formula, space group, case, experiment, theory, volume [Å³ per atom]
tetragonal In₇SbAs₈S₃₂, "I4̄, tetragonal", -, -, HSEsol, 25.7
monoclinic CuHg₂GaS₄, "Cm, monoclinic", -, -, HSE06, 23.2
monoclinic TaMoC, "C2/m, monoclinic", -, -, LDA, 12.7
monoclinic CuGaTeSe, "Cc, monoclinic", -, -, r²SCAN, 24.5
monoclinic LaNi₃PdGa, "P2/m, monoclinic", -, -, r²SCAN, 15.5
AgAuO2, P21/c, -, -, HSE06, 14.8
monoclinic Hf₅Zr₂N₂, "C2/m, monoclinic", -, -, PBEsol, 17.7
monoclinic Na₂AgGdBr₆, "C2, monoclinic", -, -, r2SCAN+rVV10, 29.6
rhombohedral CuNbN₂, "R3̄m, rhombohedral", -, -, r²SCAN, 12.4
MgNi4O8, R-3m, -, -, r²SCAN, 10.3
WRh31, Pm-3m, -, -, r²SCAN, 13.8
orthorhombic InTa₂S₄, "Imm2, orthorhombic", -, -, r2SCAN+rVV10, 21.7
Ti5Rh6Ge, P2/m, -, -, r²SCAN, 14.5
BiInS2, Cmcm, -, -, r2SCAN+rVV10, 25.2
cubic Pr₄RuHg, "F4̄3m, cubic", -, -, r2SCAN+rVV10, 28.3
orthorhombic zinc germanium dinitride, "Pna2₁, orthorhombic", NSP calculation, ZnGeN2 (Pna21): volume 11.40 Å³/atom (diffraction), r²SCAN, 11.3
trigonal InAsTe₃, "P3m1, trigonal", -, -, r2SCAN+rVV10, 30.0
Sr3Ga2O6, I4/mmm, -, -, r²SCAN, 13.6
hcp scandium, "P6₃/mmc, hexagonal", NSP calculation, Sc (P63/mmc): volume 25.00 Å³/atom (diffraction), r2SCAN+rVV10, 24.7
trigonal copper barium tin sulfide (BaCu₂SnS₄), "P3₁21, trigonal", -, -, r2SCAN+rVV10, 22.8
monoclinic Sc₆Se₅, "C2/m, monoclinic", -, -, r²SCAN, 21.3
Ruddlesden-Popper Sr₃Fe₂O₆, -, -, -, r²SCAN, 13.7
monoclinic Ti₁₅CrSi₁₆, "Cm, monoclinic", -, -, r²SCAN, 14.7
tetragonal AgCuHgSnTe₄, "I4̄, tetragonal", -, -, r2SCAN+rVV10, 31.4